First-principles data

At the PET-OMat-S (machine-learned potential) level, kalininite (ZnCr2S4) (remark: without LO-TO splitting) shows a highest Γ-point phonon frequency of 368 cm-1.
According to PBE0@PBE, orthorhombic Ge1 Hf1 O8 Sn2 (Pmmm, orthorhombic) (biaxial ε_∥ = -0.8%, (100) plane) has a calculated E_g^dir of 3.836 eV.
At the r²SCAN level, monoclinic ordered Cd0.25Hg0.25Zn0.5S (Cm, monoclinic) shows a calculated E_g^dir of 1.287 eV.
At the LDA level, marcasite RuP2 (uniaxial [100] strain of +1%) shows a directionally averaged hole effective mass (harmonic mean) of 0.253 mₑ, a strain energy per atom of 1.570 meV per atom and a uniaxial stress σ (positive in tension) of 3.503 GPa.
At the PET-OMat-S+D3(BJ) (machine-learned potential) level, zinc-blende GaN (4 GPa) shows a compression modulus of 193 GPa. In experiments on GaN (wurtzite, P63mc) at ambient pressure, the bulk modulus is 210 GPa (300 K, adiabatic, from the measured elastic constants).
At the GGA-PBEsol level, SiSn (R3m) (+3.6% shear strain between [1-100] and [11-20]) shows an avg. NN distance r_NN of 2.517 angstrom, a minimum distance from Si to its nearest neighbors of 2.349 angstrom and a longest Si–neighbour distance in the first coordination sphere of 2.602 angstrom.
At the PET-MAD-S 1.6 (machine-learned potential) level, orthorhombic Ag2 Cd1 Tl1 (Pmm2, orthorhombic) shows a cell volume per atom of 20.6 Å³/atom.
At the SevenNet-0 (machine-learned potential) level, CSiO4 (F-43m) shows a ΔE_f of -1.74 eV per atom.
According to GGA-PBE, an isolated sheet of In1 Se1 (biaxial strain ε_∥ = +1.5%) has an EA of 4.75 eV.
At the PBE0@PBE level, a sheet of ZrSn3S8 (-1.5% uniaxial strain in its plane, at right angles to a shortest lattice vector) shows a calculated E_g^dir of 2.834 eV.
According to GGA-PBEsol, rhombohedral C2 Cu1 O6 Sb1 (R-3, rhombohedral) (1.5 GPa) has a calculated VBM–CBM gap of 1.04 eV.
At the PBE+D3(BJ) level, cubic I1 Na1 (Fm-3m, cubic) (remark: doubtful; without LO-TO splitting) shows a highest Γ-point phonon frequency of 141 cm-1. In experiments on I1 Na1 (Fm-3m), the highest zone-centre phonon is 115 cm⁻¹ (film, far-infrared transmission).
According to LDA, orthorhombic B2 Cd1 Co1 (Amm2, orthorhombic) (7.5 GPa) has a cell volume per atom of 10.0 Å³/atom.
According to GGA-PBE, NiAs-type BaO (P63/mmc, hexagonal) has a calculated E_g^dir of 2.542 eV. In the lab, BaO (NaCl type, Fm-3m) shows a smallest direct gap of 3.98 eV (single crystal, 2 K, direct gap at X point).
At the MACE-MPA-0 (machine-learned potential) level, BaSrRu2O6 (Imm2) shows a cell volume per atom of 13.0 Å³/atom.
According to LDA, trigonal Mo1 S2 Se2 V1 (P3m1, trigonal) (remark: doubtful: it includes the strain energy of another functional's geometry) has a ΔE_f of -0.94 eV per atom.